First-principles data

ordered Cd0.25Zn0.75O (space group P3m1, #156)
functional: GGA-PBE
mean atomic volume: 13 A^3/atom

HfZrN2 (space group Amm2)
functional: GGA-PBEsol
mean atomic volume: 12 A^3/atom

Ga3AlP3As (space group Cm, #8), (010) in-plane biaxial strain of +1.5%
functional: GFN1-xTB (tight binding)
mean atomic volume: 23 A^3/atom

MnFe3N (space group P4/mmm, #123)
functional: SevenNet-l3i5 (machine-learned potential)
mean atomic volume: 10 A^3/atom

PtNiGe (space group P63/mmc, #194), under an applied pressure of 10 GPa
functional: GGA-PBEsol
mean atomic volume: 13 A^3/atom

YMn3Nb3Ge6 (space group P6mm, #183), (0001) in-plane biaxial strain of -1.6%
functional: GGA-PBEsol
mean atomic volume: 16 A^3/atom

TeSe5 (space group C2, #5), (010) in-plane biaxial strain of +0.5%
functional: PET-OMAD-S (machine-learned potential)
mean atomic volume: 25 A^3/atom

Hf2TiMoC4 (space group C2/m, #12), -0.5% strain applied along the [010] axis
functional: r²SCAN
mean atomic volume: 11 A^3/atom

tin(IV) oxide (space group P6222, #180)
functional: DFT-LDA
mean atomic volume: 21 A^3/atom
measured: SnO2 (P42/mnm): volume = 11.92 Å³/atom (diffraction)

Mg2Zn2SeTe3 (space group Fmm2), -1% uniaxial strain along [100]
functional: DFT-LDA
mean atomic volume: 28 A^3/atom

beta-tritin tetranitride, -1.5% strain applied along the [11-20] axis
functional: MACE-MPA-0 (machine-learned potential)
mean atomic volume: 17 A^3/atom

SnF4 (space group I4/mmm)
functional: PET-OMat-S+D3(BJ) (machine-learned potential)
mean atomic volume: 14 A^3/atom
measured: volume = 13.01 Å³/atom (diffraction)

SrPd2Ge2 (space group I4/mmm, #139), under an applied pressure of 8 GPa
functional: DFT-LDA
mean atomic volume: 18 A^3/atom

SiGe3O8 (space group Immm)
functional: PBEsol+D3
mean atomic volume: 9 A^3/atom

RhCu2 (space group I4/mmm, #139)
functional: GGA-PBEsol
mean atomic volume: 12 A^3/atom

TiWCu2 (space group P4/mmm, #123)
functional: MACE-MPA-0 (machine-learned potential)
mean atomic volume: 14 A^3/atom